formula	symmetry	case	functional	remark	result	lab value
cubic MoNiSi	F-43m	(110) surface plane, 9.8 Å slab	DFT (PBEsol)	-	density of states within about 0.2 eV of the Fermi level 1.184 states/eV per atom; spin polarisation near the Fermi level 32.57 %; largest spin moment on one atom 0.672 μB	-
In2SbBi	-	slab model of the (11-20) surface, around 7 Å thick, {110} surface in the parent cubic setting, substitutional As on the outermost Bi sites	DFT-LDA	-	electron affinity 4.6 eV	-
cubic Mn	Fm-3m	(001) surface plane, 7.0 Å slab	DFT (PBEsol)	doubtful	work function 4.4 eV	Mn (bcc): work function 4.1 eV
thortveitite-type In2Si2O7	-	(110) surface plane, 5.2 Å slab	DFT (PBE)	-	calculated band gap 2.2 eV	-
tetragonal AgCuIn4	I422	Mg on the Ag site, 1 of 4 replaced	DFT (PBE)	-	substitution energy 0.0 eV	-
CsRbH2	R-3m	-	MACE-MPA-0 (machine-learned potential)	without LO-TO splitting	highest zone-center phonon frequency 745 cm-1	-
monoclinic Mg3MnO4	C2/m	neutral Mg-on-Mn antisite, 32-atom simulation cell	DFT-LDA	-	net spin moment of the cell 5 μB; largest spin moment on one atom 4.715 μB	-
BaCuGaP2	I-4m2	neutral Ga vacancy, 25-atom cell	DFT (PBEsol)	-	mean outward shift of the defect site's first shell of neighbours -0.058 Å; largest shift of a host atom 0.108 Å	-
MnSe2	-	(001) film, about 9 Å thick, with Te for the outermost Se	DFT (PBEsol)	-	work function 4.6 eV	-
rhombohedral SnGe3	R3m	(11-20) surface plane, 12.7-Å-thick slab passivated with hydrogen	RPBE	-	electron affinity 4.1 eV	-
SnSiGe2	P3m1	(11-20) surface, 4.1 Å film, hydrogen-capped	PET-MAD-S 1.6 (machine-learned potential)	-	surface energy relative to the bulk and H2 molecules 0.373 J/m²	-
trigonal CdMnTe2	P-3m1	(11-20) surface plane, 8.3 Å slab	DFT (PBEsol)	-	calculated band gap 0.0 eV	bulk CdMnTe2 (alloy, F-43m): band gap 2.2 eV (293 K, optical absorption edge)
orthorhombic MnP	-	(001) surface plane, 8.8 Å slab	MS2	-	calculated band gap 0.0 eV	bulk MnP (Pnma): band gap 0 eV (a metal, no gap)
tetragonal Zr2Zn	I4/mmm	(100) surface plane, 8.2 Å slab	PET-MAD-S 1.6 (machine-learned potential)	-	surface energy 1.9 J/m2	-
monoclinic WMo2ReS8	Pm	2D sheet, 1 ML	DFT-LDA	doubtful: it includes the strain energy of another functional's geometry	formation energy -0.9 eV/atom	-
cubic LiNaS	F-43m	-	DFT (PBE)	-	highest zone-centre vibration of the computed cell 353.8 cm⁻¹	-
triclinic Hf3Zr4N7	P-1	C on the N site (next to 6 Zr), 1 of 14 replaced	r2SCAN meta-GGA	-	density of states within about 0.4 eV of the Fermi level 0.298 states/eV per atom	-
Hf2Pt2Se3S5	-	2D sheet	r2SCAN+rVV10	doubtful: it includes the strain energy of another functional's geometry	energy of mixing from HfPtSe4 and HfPtS4 as such sheets -20.60 meV/atom	-
Ni	Fm-3m	(110) surface, 8.7 Å film	PET-OMat-S (machine-learned potential)	-	surface energy 2.5 J/m2	Ni (Fm-3m): mean surface energy 2.28 J/m² (solid-vapor surface)
orthorhombic RuB2	Pmmn	(100) surface plane, 10.0 Å slab	DFT (PBEsol)	-	calculated band gap 0.0 eV	bulk RuB2 (orthorhombic layered, puckered boron honeycomb, Pmmn): band gap 0 eV (metallic, no gap)
B1 YBi	-	neutral missing Y atom, 32-atom simulation cell	DFT (PBEsol)	-	density of states within about 0.4 eV of the Fermi level 0.295 states/eV per atom	-
RhIr3O8	Cmmm	Cl substituting for O (site 2 of 3), 1 in 16	MACE-MPA-0 (machine-learned potential)	-	substitution energy 2.4 eV	-
monoclinic VMo3Te5S3	Pm	-	rVV10	-	density of states within about 0.4 eV of the Fermi level 0.488 states/eV per atom; energy of mixing from VMo3Te8 and VMo3S8 in the Pm structure 11.11 meV/atom	-
hexagonal SiSn	P6_3mc	(10-10) surface plane, 11.0-Å-thick slab passivated with hydrogen	r2SCAN+D3(BJ)	-	ionization energy 4.6 eV	-